Computed values

Crystal, Symmetry, System, Functional, Remark, Calculated band gap [eV], experiment
GaSb, Cmcm, at 2 GPa, DFT-HSE06, -, 0.00, "GaSb (zinc-blende, F-43m) at ambient pressure: band gap = 0.68 eV (direct)"
CsAuO, Cmcm, -, PBE+U+D3, -, 1.74, -
HfGe3O8, Cmmm, -1.2% biaxial strain in the (001) plane, HSE06@PBE, -, 3.89, -
HgCdMgSe3, P3m1, +1.6% biaxial strain in the (11-20) plane, DFT-PBE, -, 0.17, -
AuPt, R-3m, -1.6% biaxial strain in the (0001) plane, DFT-PBEsol, -, 0.00, "unstrained Au0.5Pt0.5 (alloy): band gap = 0 eV (metallic, no gap)"
VHfO4, P2_1, spins ferromagnetic, DFT-HSE06, "doubtful: the step to a band edge, which was taken from another method's bands, may not hold here", 1.69, -
silver(I) perrhenate, I4_1/a, -, HSE06@PBE, -, 3.78, -
ice VIII (dihydrogen monoxide), I4_1/amd, -0.5% biaxial strain in the (001) plane, GW (G₀W₀@PBE), -, 8.64, "unstrained H2O (ice, P63/mmc): optical gap = 7.4 eV (ultraviolet absorption edge)"
HgNiSi4, P4/mmm, at 6 GPa, SCAN, -, 0.00, -
In2Ba3O6, I4/mmm, -1.6% biaxial strain in the (100) plane, PBEsol0, -, 2.97, "unstrained In2Ba3O6 (tetragonal, I4/mmm): band gap = 2.8 eV (powder)"
CuAu-ordered Ga0.5Al0.5N, -, -, DFT-PBE, -, 2.65, -
Mo3TiTe8, P-6m2, -, optB88-vdW, -, 0.00, -
sodium bismuth tetrafluoride, R-3m, -, GW (G₀W₀@PBE), -, 7.14, -
In3P2As, P3m1, -, GW (G₀W₀@PBE), -, 0.67, -
titanium(IV) oxide, P4_2/nmc, on the lattice of ZrO2, DFT-HSE06, -, 3.06, unstrained TiO2 (I41/amd): band gap = 3.4 eV
Sc2In2GaN5, R3m, -0.75% biaxial strain in the (0001) plane, DFT-PBEsol, -, 1.65, -
chalcopyrite magnesium silicon arsenide, -, -, DFT-PBEsol, -, 1.06, band gap = 1.83 eV
3C-SiC, F-43m, "-1.5% uniaxial strain along [001], other dimensions held", SCAN, -, 1.53, "unstrained SiC (3C, F-43m): band gap = 2.36 eV (298 K)"
ordered Sc0.5In0.5N, P4/mmm, at 6 GPa, DFT (LDA), -, 0.54, -
zinc-blende tin monocarbide, F-43m, -, DFT-HSE06, -, 1.43, -
Sn2NiPtHf2, R3m, +1.5% biaxial strain in the (0001) plane, DFT-PBEsol, -, 0.50, -
TiSi2O6, C2, at 2.5 GPa, DFT-PBE, -, 4.39, -
rock-salt muriate of potash, -, -, GW (G₀W₀@LDA), -, 8.08, band gap = 8.4 eV (rocksalt)
defect chalcopyrite ZnGa2Se4, I-4, -, HSE06@PBE, -, 2.41, "band gap = 2.2 eV (defect chalcopyrite, 298 K, approximate)"
NbSiO4, Cmmm, at 6 GPa, DFT-PBE, -, 0.00, -
MgKAs, P4/nmm, -, DFT-r2SCAN, -, 1.79, -
Ca4RbAsO3, P-6m2, -, DFT-PBE, -, 1.33, -
Ba2PbNb3O9, P4/mmm, -, DFT-PBEsol, -, 0.00, -
Sc2InAlN4, Pmmm, +1.5% biaxial strain in the (001) plane, r²SCAN0, -, 3.06, -
ordered AlP0.5As0.5, P3m1, at 0.5 GPa, DFT-PBE, -, 1.60, -
tetragonal lead(II) titanate, P4mm, -, r²SCANh, -, 2.82, -
Sc2RuBiO6, R3, -, DFT-PBE, -, 0.00, -